Computed values

- W4S3Se3Te2 (space group No. 156): hybrid DFT (HSE06) calculated minimum direct energy gap 1.248 eV
- MgZn2Se3 (space group No. 156), under 2 GPa pressure: HSE06@PBE calculated minimum direct energy gap 2.525 eV
- Al4SbPAs2 (space group No. 6), -1% biaxial strain parallel to (001): HSE06@PBE calculated minimum direct energy gap 1.236 eV
- Cd4SSeTe2 (space group Pm): HSE06@PBE calculated minimum direct energy gap 1.012 eV
- PbTiO2Se (space group No. 123), constrained to the PbTiO2S lattice: hybrid DFT (HSE06) calculated minimum direct energy gap 0.388 eV
- LuAuH2F2 (space group No. 160): r2SCAN+D4 (remark: doubtful: the gap is so narrow that the bands may be crossed or inverted) calculated minimum direct energy gap 0.351 eV
- ScGaN2 (space group No. 166), constrained to the ScInN2 lattice: LDA (VWN) calculated minimum direct energy gap 1.778 eV
- Pb2SnSe4 (space group No. 40), constrained to the Pb2SnS4 lattice: PBE0@PBE calculated minimum direct energy gap 2.375 eV
- LaYAl2O6 (space group No. 121), +1% biaxial strain parallel to (100): DFT-PBEsol calculated minimum direct energy gap 3.520 eV
- α-MoO3: r2SCAN+rVV10 calculated minimum direct energy gap 2.974 eV [observed: MoO3 (orthorhombic alpha-MoO3, Pnma): smallest direct gap 3.2 eV (nanostructure, diffuse reflectance spectroscopy)]
- Lu2ScAlO6 (space group No. 187): hybrid DFT (HSE06) calculated minimum direct energy gap 4.851 eV
- ZrSiO4 (space group No. 65): r2SCAN+D3(BJ)-ATM calculated minimum direct energy gap 1.964 eV
- ScAl3N4 (space group No. 221), uniaxially strained by +3% along [110], zero transverse strain: GW (G₀W₀@PBE) calculated minimum direct energy gap 3.276 eV
- BaSrZr2O6 (space group No. 38): PBE0@PBE calculated minimum direct energy gap 6.118 eV
- GaAlSb2 (space group No. 156): AM05 calculated minimum direct energy gap 0.406 eV
- LaScBiAlO6 (space group No. 146), -3.6% [1-100] uniaxial strain: HSEsol calculated minimum direct energy gap 3.770 eV